Computed values

GaMoSbSe5 in P-1, spin polarisation off
functional: r²SCAN+rVV10
volume: 24.9 Å³ per atom

Ca3Fe4V6O24 in P-1
functional: r²SCAN+U
volume: 13.4 Å³ per atom

HgNi3O4 in P-3m1
functional: r²SCAN+U
volume: 10.8 Å³ per atom

MgPdSb2 in P63mc, spin polarisation off
functional: r²SCAN+rVV10
volume: 22.9 Å³ per atom

Cu2O5Zr2 in P-1
functional: r²SCAN
volume: 11.6 Å³ per atom

CrO6Sc2Zn in Pmc21
functional: r²SCAN+U
volume: 11.0 Å³ per atom

FeMgSc2 in I4/mmm
functional: r²SCAN
volume: 19.9 Å³ per atom

CuLu3O5 in P21/c
functional: r²SCAN
volume: 14.2 Å³ per atom

Mg3N4Ta2 in R-3m
functional: r²SCAN
volume: 11.5 Å³ per atom

SiO2 in I-42d
functional: PBE0
volume: 18.4 Å³ per atom
experiment: SiO2 (P3221): volume = 12.58 Å³/atom (298 K, diffraction)

AlBMnO5 in Pnnm
functional: r²SCAN+U
volume: 9.6 Å³ per atom

Cu2F6Fe in C2/c
functional: HSE06
volume: 16.2 Å³ per atom

As3Au3CuNb in Cm
functional: r²SCAN+rVV10
volume: 17.7 Å³ per atom

O5Sc2Tc in C2/c
functional: r²SCAN
volume: 11.8 Å³ per atom

AgCu5P2 in P31m
functional: r²SCAN+rVV10
volume: 13.1 Å³ per atom

Li2AuF6 in P42/mnm
functional: r²SCAN
volume: 11.5 Å³ per atom